rhombohedral BeK2Rb2As2 (R-3m) was studied in hybrid DFT (HSE06), where its a equals 5.771 Å, its c equals 26.88 Å, its density ρ equals 2.622 g/cm³, its avg. NN distance rNN equals 2.890 Å and its average nearest-neighbor distance for arsenic atoms equals 2.073 Å.
Within PBEsol+DMFT, tetragonal IrTi (P4/mmm) is found to have a largest screened d-shell local moment in the paramagnetic phase of 0.147 Bohr magnetons, a maximum equal-time d-shell moment of 1.572 Bohr magnetons and a quasiparticle mass renormalization of 1.129.
hexagonal NiZrGe (P6_3mc) was studied in DFT (PBEsol) (remark: without LO-TO splitting), where its highest Γ-point phonon frequency equals 263 cm-1.
Cu2GaScS4 (I-42m) was studied in DFT (PBEsol), where its C13 equals 71.64 GPa, its C33 equals 94.87 GPa, its C44 equals 20.29 GPa and its ν (Hill average) equals 0.410.
Hf3Pt2SSe9 (P3m1) (-1% uniaxial strain along [1-100]) was studied in r²SCAN+rVV10, where its computed minimum vertical band gap equals 1.233 eV.
Within DFT (PBEsol), tetragonal Be4RbAs3 (P4/mmm) is found to have an effective mass of electrons of 0.37 m_e.
tetragonal NiCu5Pt2 (I4/mmm) (+1% equibiaxial strain in (100)) was studied in BEEF-vdW, where its cell volume per atom equals 13.2 Å^3/atom.
Within r²SCAN+D3(BJ), α-SeO2 (shear strain of +2.25% between the [110] and [001] directions) is found to have a wavenumber of the lowest-lying optical phonon at the Brillouin zone centre (negative if imaginary) of 47.99 cm-1.
monoclinic Ge3PbC4 (Pm) was studied in DFT (r2SCAN), where its formation energy per atom equals 0.91 eV per atom.
cubic CuPd3 (Pm-3m) was studied in EAM (force field), where its cell volume per atom equals 14.1 Å^3/atom.
Within DFT (PBEsol), Bi2O2Te (I4/mmm) (+1.6% biaxial strain in the (110) plane) (remark: without LO-TO splitting) is found to have a highest Γ-point phonon frequency of 401 cm-1.
Within DFT (PBEsol), orthorhombic Pt2B (Pnnm) is found to have an average DOS within approximately ±0.2 eV of the Fermi level of 0.242 states/eV per atom, a polycrystalline shear modulus in the Voigt-Reuss-Hill approximation of 61.82 GPa, an E_VRH of 171.5 GPa, a ν (Hill average) of 0.387, a longitudinal wave velocity of the polycrystalline aggregate of 4.416 km/s and a polycrystalline shear wave velocity of 1.893 km/s.
Within DFT (r2SCAN), orthorhombic CrVB2 (Amm2) (pressure: 10 GPa) is found to have a distance from vanadium to the furthest atom in its first coordination sphere of 2.248 Å and a relative change in volume ΔV/V0 of -3.067 %.
Within DFT (r2SCAN), TiCuZnAl (F-43m) (remark: doubtful: two programs disagree under PBEsol) is found to have a dimensionless electron–phonon coupling λel-ph of 0.292.
orthorhombic GeSi5C2 (Amm2) (pressure: 4.5 GPa) was studied in GFN1-xTB (tight binding), where its average DOS within approximately ±0.2 eV of the Fermi level equals 0.151 states/eV per atom.
Within HSE12, orthorhombic Pb4Se3Te (Cmmm) is found to have a computed minimum vertical band gap of 0.794 eV.
rhombohedral TaV2WC4 (R3m) was studied in DFT (r2SCAN), where its formation energy per atom equals -0.41 eV per atom.
rhombohedral Al2GaSc2N5 (R3m) was studied in r²SCAN+D3(BJ), where its effective mass of electrons equals 0.47 m_e.
Within PET-OMat-S (machine-learned potential), hexagonal CuAgNa2Se2 (P-6m2) is found to have a compression modulus of 33 GPa.
rhombohedral BiMgO3 (R-3) was studied in HISS, where its computed minimum vertical band gap equals 3.180 eV, its harmonic average of the effective mass of holes over crystal directions equals 1.479 m_e, its polycrystalline shear modulus in the Voigt-Reuss-Hill approximation equals 79.02 GPa, its E_VRH equals 201.9 GPa, its C11 equals 265.9 GPa and its C12 equals 102.2 GPa.
Within DFT (PBEsol), Ir3Ga2Al (P4/mmm) is found to have a cell volume per atom of 13.6 Å^3/atom.
hexagonal Sn5Mg (P-62m) (uniaxially strained by +2.25% along [0001], zero transverse strain) was studied in DFT (PBEsol), where its wavenumber of the lowest-lying optical phonon at the Brillouin zone centre (negative if imaginary) equals 17.20 cm-1.
Within hybrid DFT (HSE06), cubic Sn2Rh (Fm-3m) (-2% equibiaxial strain in (001)) (remark: without LO-TO splitting) is found to have a highest Γ-point phonon frequency of 175 cm-1.
Within DFT (PBEsol), rhombohedral ZrBi2BaO6 (R-3) is found to have a wavenumber of the lowest-lying optical phonon at the Brillouin zone centre (negative if imaginary) of 58.79 cm-1, an orientationally averaged electronic relative permittivity εr,∞ of 5.165, a long-wavelength index of refraction (isotropic average) of 2.273 and a birefringence n∥ − n⊥ relative to the optic axis of -0.048.
tetragonal Sc2AsSe (P4/mmm) was studied in MACE-MPA-0 (machine-learned potential), where its cell volume per atom equals 20.3 Å^3/atom.
Within DFT (PBEsol), HfTi2Ru3Fe3Ge3 (Imm2) is found to have a cell volume per atom of 13.1 Å^3/atom.
orthorhombic Rh3AsP (I2_12_12_1) (+2.4% equibiaxial strain in (100)) was studied in HISS, where its cell volume per atom equals 14.5 Å^3/atom.
trigonal Ag2Rh3Sb (P-3m1) (-1.2% equibiaxial strain in (0001)) was studied in PET-OMAD-S (machine-learned potential), where its E_strained − E_unstrained equals 5.007 meV atom⁻¹ and its average of the two in-plane principal stresses (tension taken as positive) equals -4.373 GPa.
Within r²SCAN+rVV10, cubic InIrOsTi (F-43m) is found to have a cell volume per atom of 15.6 Å^3/atom.
CdO (Pm-3m) was studied in DFT (PBEsol), where its cell volume per atom equals 12.0 Å^3/atom. In the lab, CdO (Fm-3m) shows a volume of 12.95 Å³/atom (diffraction).
LiTiRhPb (F-43m) (+1% uniaxial strain along [001], other dimensions held) was studied in DFT (PBEsol), where its computed minimum vertical band gap equals 1.367 eV.
Within DFT (PBEsol), cubic GaMgCaSr (F-43m) is found to have an average DOS within approximately ±0.2 eV of the Fermi level of 0.610 states/eV per atom, a mean carrier speed at the Fermi energy of 5.156 10⁵ m/s, a polycrystalline shear modulus in the Voigt-Reuss-Hill approximation of 18.64 GPa, an E_VRH of 46.28 GPa, a C11 of 42.69 GPa and a C12 of 23.33 GPa.